Calculated properties

LiHfNO [P-6m2] was studied in rMS-RPBEl, where its formation energy equals -2.01 eV atom⁻¹.
Sn2Ge3Se2Te3 [#160] was studied in DFT-PBEsol, where its formation energy equals -0.22 eV atom⁻¹.
Within rVV10, F [#166] (at 1 GPa) (remark: without LO-TO splitting) is found to have a highest phonon wavenumber at q = 0 (without LO–TO splitting) of 899 cm-1.
Within DFT-PBEsol, CsRbAgCl7 [#119] is found to have a maximum zone-centre phonon frequency ω_max of the modelled cell of 353.6 cm-1.
Within DFT-r2SCAN, MgMoO4 [#15] is found to have a hole eff. mass (directional harmonic avg.) of 2.792 mₑ.
CdZn2S3 [I-4m2] (+2.25% biaxial strain in the (001) plane) was studied in DFT-PBEsol, where its electron effective mass m* equals 0.15 mₑ.
TiW2Mo2C5 [P3m1] was studied in SCAN, where its cell volume per atom equals 10.4 Å³/atom.
Within DFT-PBEsol, SrCu2GeP [I4mm] (on the lattice of SrPd2GeP) is found to have an electron-phonon resistivity at 300 K of 25.7 μΩ cm.
PtNi [#166] was studied in DFT-r2SCAN, where its cell volume per atom equals 13.4 Å³/atom.
ZrO2 [P42/nmc] (at 20 GPa) was studied in DFT (LDA), where its cell volume per atom equals 9.9 Å³/atom. As measured, ZrO2 (P42/nmc) at ambient pressure has a volume of 11.13 Å³/atom (diffraction).
Within PBEsol0, Zn2HfSnO6 [#146] is found to have a calculated E_gap of 5.07 eV.
TiV2C2 [#166] was studied in optB86b-vdW, where its cell volume per atom equals 10.5 Å³/atom.